Simulation summary

wurtzite aluminium nitride, -3% (11-20) biaxial strain by DFT (PBE) → unit-cell parameter a 3.076 Å, lattice constant c 4.866 Å, crystallographic density Dx 3.330 g/cc, mean distance to the closest neighbouring atom 1.873 Å, minimum first-shell distance around Al 1.873 Å, maximum distance from Al to its first-shell neighbors 1.886 Å [measured: unstrained AlN (2H, P63mc): density = 3.26 g/cm³; unstrained AlN (wurtzite, P63mc): a = 3.111, c = 4.978 Å (298 K)]
Mo6PtAl (P-4m2, tetragonal), [100] axis strained by +3%, remaining dimensions unchanged by DFT (PBE) → DOS within ~0.4 eV of EF 0.768 states/eV per atom
HfSiC2 (P3m1, trigonal), -1.5% (0001) biaxial strain by PET-MAD-S 1.6 (machine-learned potential) → E(ε) − E(0) 6.744 meV atom⁻¹, average in-plane stress (tensile positive) -5.767 GPa
Ba2RuTaO6 (P4/mmm, tetragonal) by MACE-MPA-0 (machine-learned potential) (remark: without LO-TO splitting) → highest Γ-point phonon frequency 615 cm-1
Ba2CoGa3O8 (P21) by PBE+U → formation energy per atom -2.42 eV atom⁻¹
cubic perovskite lead titanium oxide by HSEsol → computed lowest direct bandgap 2.680 eV
CuAu-ordered AlGaAs2, +1.5% (110) biaxial strain by DFT (PBE) → E(ε) − E(0) 3.349 meV atom⁻¹, average in-plane stress (tensile positive) 1.529 GPa
Ba2SrTi3O9 (Amm2, orthorhombic), +1.2% (001) biaxial strain by DFT (PBEsol) → volume per atom 12.7 Å^3/atom
germanium(IV) sulfide (GeS2) (Ibam, orthorhombic), +2.4% (001) biaxial strain by PET-OMat-S+D3(BJ) (machine-learned potential) (remark: doubtful: it relaxed to a cell whose proportions differ from the given one's by over 8%) → E(ε) − E(0) 2.265 meV atom⁻¹, average in-plane stress (tensile positive) 0.567 GPa
germanium(II) fluoride (GeF2) (P212121, orthorhombic), -1% (100) biaxial strain by rev-vdW-DF2 → unit-cell parameter a 4.641 Å, b-axis length 5.141 Å, lattice constant c 7.878 Å, crystallographic density Dx 3.910 g/cc, mean distance to the closest neighbouring atom 1.910 Å, minimum first-shell distance around F 1.904 Å [measured: GeF2 (P212121): a = 4.682, b = 5.158, c = 8.312 Å (diffraction, on the paper's own axes); unstrained GeF2 (orthorhombic, P212121): density = 3.64 g/cm³ (298 K)]
Hf2GeSiO8 (I-4, tetragonal) by MACE-MPA-0 (machine-learned potential) → volume per atom 10.3 Å^3/atom
CoFe (Cmmm, orthorhombic) by DFT (PBEsol) (remark: doubtful: it includes the strain energy of another functional's geometry) → energy difference ΔE with respect to the R-3m phase -74.75 meV atom⁻¹
PbMg3Se2Te2 (R3m, rhombohedral) by PET-MAD-S 1.6 (machine-learned potential) → formation energy per atom -1.03 eV atom⁻¹
Pt2TeSe3 (P2/m, monoclinic), -1% (001) biaxial strain by r2SCAN+D3(BJ) → unit-cell parameter a 6.537 Å, b-axis length 3.777 Å, lattice constant c 10.67 Å, crystallographic density Dx 9.515 g/cc, mean distance to the closest neighbouring atom 2.536 Å, minimum first-shell distance around Pt 2.500 Å
Cs2AgYCl6 (P4/mmm) by DFT (PBEsol) → volume per atom 30.8 Å^3/atom
Hf2Ti3N5 (R-3m, rhombohedral), -0.5% uniaxial strain parallel to [0001] by DFT (PBE) → unit-cell parameter a 3.104 Å, lattice constant c 37.54 Å, crystallographic density Dx 9.077 g/cc, mean distance to the closest neighbouring atom 2.176 Å, minimum first-shell distance around Ti 2.147 Å, maximum distance from Ti to its first-shell neighbors 2.172 Å